Computed values

When HfPtS4 (P2/m) is calculated with DFT (LDA), the calculated direct gap Eg,dir is 0.799 eV.

We ran B3LYP on ordered In0.5Al0.5Sb (P-4m2) (biaxially strained by -1% in the (110) plane) and found that its calculated direct gap Eg,dir is 1.668 eV.

We ran PBE+SOC on Ti2CdSi (Pmmm) and found that its density of electronic states g(E) within roughly 0.2 eV on either side of the Fermi level is 0.904 states/eV per atom and its avg. Fermi velocity vF is 2.409 10⁵ m/s.

When bcc Ru is calculated with DFT-PBEsol, the mean atomic volume is 13.7 A^3/atom. When Ru (P63/mmc) is measured, the volume is 13.57 Å³/atom (diffraction).

When Na2PtO2 (Immm) (biaxially strained by -2.4% in the (001) plane) is calculated with DFT (LDA), the lowest zone-center optical phonon frequency (negative if imaginary) is 139.3 cm^-1.

When RhPd (P4/mmm) (uniaxial ε_[110] = -3.6%, ε⊥ = 0) is calculated with DFT-PBEsol, the density of electronic states g(E) within roughly 0.2 eV on either side of the Fermi level is 1.723 states/eV per atom, the avg. Fermi velocity vF is 3.638 10⁵ m/s, the energy difference ΔE with respect to the unstrained lattice is 21.99 meV/atom and the uniaxial normal stress (compression negative) is -14.09 GPa.

When ScInSi2O7 (C2) is calculated with PW91 (remark: doubtful: it includes the strain energy of another functional's geometry), the formation enthalpy is -2.70 eV per atom.

When GeSi3C3Sn (R3m) (uniaxial strain ∥ [1-100]: +0.5%) is calculated with optB88-vdW, the density of electronic states g(E) within roughly 0.2 eV on either side of the Fermi level is 0.129 states/eV per atom.

We ran DFT-PBEsol on GaAlP2 (R3m) (-0.75% biaxial strain in the (11-20) plane) and found that its mean atomic volume is 20.1 A^3/atom.

We ran SevenNet-l3i5 (machine-learned potential) on Ba2SnNbO6 (P4/mmm) and found that its formation enthalpy is -2.47 eV per atom.

We ran DFT-PBEsol on W2Ni3Si (P6_3/mmc) (uniaxial strain ∥ [0001]: -1%) and found that its density of electronic states g(E) within roughly 0.4 eV on either side of the Fermi level is 0.950 states/eV per atom.

We ran DFT-PBE on B1 CdS and found that its bulk modulus is 72 GPa. As measured, CdS (P63mc) has a bulk modulus of 62 GPa.